- ZnAu (No. 166): AM05 volume 15 Å³/atom; vs lab value: ZnAu (Pm-3m): volume = 15.58 Å³/atom (diffraction)